DFT results

Formula & Symmetry & System & Functional & Remark & Maximum zone-center phonon frequency (no LO-TO splitting) [cm-1] & experiment \\
\hline
NbCd & Pmma & - & SevenNet-l3i5 (machine-learned potential) & without LO-TO splitting & 158 & - \\
GeTe & - & sheet, +2% biaxial strain in its plane & PET-MAD-S 1.6 (machine-learned potential) & without LO-TO splitting & 202 & - \\
NaLiSiH6 & F-43m & uniaxial strain ε = +1% along [111] & PET-OMAD-S (machine-learned potential) & without LO-TO splitting & 1859 & - \\
CaHgCl4 & - & 2D slab & MACE-MPA-0 (machine-learned potential) & without LO-TO splitting & 244 & - \\
TaNb2MoCo8 & P3m1 & - & SevenNet-0 (machine-learned potential) & without LO-TO splitting & 315 & - \\
hexagonal WSi2 & - & - & DFT (PBE) & without LO-TO splitting & 408 & WSi2 (I4/mmm): highest zone-centre phonon 450 cm⁻¹ (film, Raman scattering) \\
MoSeTe & R3m & +2.25% shear strain between [1-100] and [11-20] & PET-OMat-S+D3(BJ) (machine-learned potential) & without LO-TO splitting & 321 & - \\
CuAu-ordered InGaSb2 & P-4m2 & - & PET-OMAD-S+D3(BJ) (machine-learned potential) & without LO-TO splitting & 211 & - \\
A-type La2O3 & - & uniaxial [0001] strain of +2%, laterally clamped & DFT (PBE) & without LO-TO splitting & 418 & unstrained La2O3 (P-3m1): highest zone-centre phonon 408 cm⁻¹ (single crystal, Raman spectroscopy) \\
LiAgBi2O6 & R32 & - & MACE-MPA-0 (machine-learned potential) & without LO-TO splitting & 544 & - \\
NiPd & P4/nmm & - & EAM (force field) & without LO-TO splitting & 265 & - \\
B2NP & P-4m2 & - & MACE-MPA-0 (machine-learned potential) & doubtful: it relaxed to a cell whose proportions differ from the given one's by over 8%; without LO-TO splitting & 607 & - \\
ZrSiGe2 & P3m1 & - & PET-MAD-S 1.6 (machine-learned potential) & without LO-TO splitting & 354 & - \\
CoCu2Ni & Cmmm & - & PET-OMat-S (machine-learned potential) & without LO-TO splitting & 283 & - \\
Ga7AlN2As6 & R3 & - & GFN1-xTB (tight binding) & without LO-TO splitting & 438 & - \\
diamond cubic Si & Fd-3m & - & r2SCAN meta-GGA & without LO-TO splitting & 519 & highest zone-centre phonon 520.4 cm⁻¹ (diamond cubic, Raman spectroscopy) \\